[HSE06 hybrid DFT] SrMgSi [Pnma], -2% uniaxial strain along [100]: computed minimum vertical band gap = 0.315 eV, strain energy E_s = 3.286 meV/atom, σ_uniaxial (tensile > 0) = -2.063 GPa
[r2SCAN meta-GGA] Co₄WNb₅ [P4/mmm]: density of states within about 0.2 eV of the Fermi energy = 1.043 states/eV per atom
[OFR2] SnSTe [Pm], Pm order with 43% unlike pairs (remark: doubtful: a label or description may not fit the structure that was computed): density of states within about 0.4 eV of the Fermi energy = 0.259 states/eV per atom
[DFT-LDA] Al₅CuIrTa [P3m1]: density of states within about 0.2 eV of the Fermi energy = 0.431 states/eV per atom
[r2SCAN+D3(BJ)] ordered Hf₀.₇₅Ti₀.₂₅S₂ [R3̄m]: volume = 22.0 Å³/atom
[HSE06 hybrid DFT] SnSr₂O₄ [P4₂/ncm], -1% uniaxial strain along [001]: computed minimum vertical band gap = 4.649 eV, median photon energy of the optical transitions = 10.94 eV, strain energy E_s = 0.771 meV/atom, σ_uniaxial (tensile > 0) = -1.533 GPa; vs experiment: unstrained SnSr2O4 (Cmce): optical gap 4.6 eV (roughly, at an unstated temperature, by optical absorption)
[optB86b-vdW] HgCuF₅ [C2/m]: computed band-gap energy = 0.00 eV
[GGA-PBEsol] Sr2Au2InGa5 [C2]: formation enthalpy = -0.54 eV atom⁻¹
[r2SCAN+D3(BJ)] LiH2I [P21/m], +0.75% biaxial strain in the (001) plane: strain energy E_s = -0.082 meV/atom, mean biaxial stress (tension positive) = 0.291 GPa
[MGGAC] PbTiAs2O8 [C2/m], +3% biaxial strain in the (010) plane (remark: doubtful): m_e* = 1.54 m_0
[MACE-MPA-0 (machine-learned potential)] Sn5Se6 [C2/m]: formation enthalpy = -0.41 eV atom⁻¹
[r2SCAN meta-GGA] InSb [Cmcm], +0.5% biaxial strain in the (010) plane: lattice parameter a = 6.108 Å, b-axis length = 6.148 Å, c-axis length = 18.50 Å, calculated density = 6.784 g/cm³, average distance from each atom to its closest neighbor = 2.971 Å, distance from antimony to the closest atom in its first coordination shell = 2.857 Å; vs experiment: unstrained InSb (cubic -43m, F-43m): density 5770 kg/m³